We ran PBE+D3 on trigonal Te [P3121] and found that its bulk modulus B_0 is 31 GPa. As measured, it has a bulk modulus of 23.02 GPa (hexagonal).
We ran rigid-ion Morse (force field) on cubic strontium titanate (at 3 GPa) and found that its bulk modulus B_0 is 183 GPa. In the lab, SrTiO3 (cubic perovskite, Pm-3m) at ambient pressure shows a bulk modulus of 174.2 GPa (calculated from measured elastic constants).
When tetragonal GaSrNO2 [P4/mmm, no. 123] is calculated with PET-OMat-S (machine-learned potential), the bulk modulus B_0 is 117 GPa.
When NdAlO3 [R-3c] is calculated with PET-OMat-S (machine-learned potential), the bulk modulus B_0 is 186 GPa.
We ran PET-MAD-S 1.6 (machine-learned potential) on orthorhombic AlInSc2N4 [Pmmm, no. 47] and found that its bulk modulus B_0 is 203 GPa.
We ran DFT-PBEsol on cubic tin nitride (Sn3N4) [I-43d, no. 220] and found that its bulk modulus B_0 is 77 GPa. In the lab, Sn3N4 (Fd-3m) shows a bulk modulus of 158 GPa (powder, high-pressure X-ray diffraction in argon).
We ran MEAM (force field) on Fe6CoNi5 [P4/mmm] and found that its bulk modulus B_0 is 185 GPa.
When tetragonal Nb2TaPO10 [P-4, no. 81] is calculated with PET-OMat-S+D3(BJ) (machine-learned potential), the bulk modulus B_0 is 49 GPa.
When cubic RuFe [Pm-3m, no. 221] is calculated with DFT-PBEsol, the bulk modulus B_0 is 250 GPa.
We ran PET-OMat-S (machine-learned potential) on trigonal Mg3HgS2Te2 [P3m1, no. 156] and found that its bulk modulus B_0 is 40 GPa.
When CaAl2C2 [P2/m] is calculated with MACE-MPA-0 (machine-learned potential), the bulk modulus B_0 is 104 GPa.
We ran PET-MAD-S 1.6 (machine-learned potential) on GaY2BAs4 [Pm] and found that its bulk modulus B_0 is 73 GPa.
We ran MACE-MPA-0+D3(BJ) (machine-learned potential) on rhombohedral YKS2 [R-3m, no. 166] and found that its bulk modulus B_0 is 46 GPa.
We ran PET-OMat-S (machine-learned potential) on cubic Zn3O4 [Fd-3m, no. 227] and found that its bulk modulus B_0 is 133 GPa.
We ran revPBE on platinum (Pt) and found that its bulk modulus B_0 is 237 GPa. Measurements on it find a bulk modulus of 274.1 GPa (single crystal, 300 K, inelastic X-ray scattering).
We ran PET-MAD-S 1.6 (machine-learned potential) on trigonal InBP2 [P3m1, no. 156] and found that its bulk modulus B_0 is 89 GPa.
We ran DFT-PBE on wurtzite lithium fluoride and found that its bulk modulus B_0 is 52 GPa. Experiment gives LiF (NaCl structure, Fm-3m) a bulk modulus of 69.58 GPa (298 K, from single-crystal elastic constants).
We ran MACE-MPA-0 (machine-learned potential) on ZrHfSi2 [Pm] and found that its bulk modulus B_0 is 153 GPa.
When cubic zirconium(IV) nitride (Zr3N4) [I-43d, no. 220] is calculated with SevenNet-l3i5 (machine-learned potential), the bulk modulus B_0 is 136 GPa. When Zr3N4 (cubic (c-Zr3N4), I-43d) is measured, the bulk modulus is 219 GPa.
When AlCu2InO4 [P-3m1] (on the lattice of ScCu2InO4) is calculated with DFT-PBE, the bulk modulus B_0 is 89 GPa.
When epsilon-dititanium nitride [P4_2/mnm, no. 136] is calculated with DFT-r2SCAN, the bulk modulus B_0 is 217 GPa.
We ran EAM (force field) on monoclinic Ni8CoFe3 [P2/m, no. 10] and found that its bulk modulus B_0 is 159 GPa.
When rhombohedral ordered InP0.2Sb0.8 [R3m, no. 160] is calculated with PET-OMat-S (machine-learned potential), the bulk modulus B_0 is 40 GPa.
When orthorhombic Ga6P2AsSb3 [Pmm2, no. 25] is calculated with PET-OMAD-S (machine-learned potential), the bulk modulus B_0 is 59 GPa.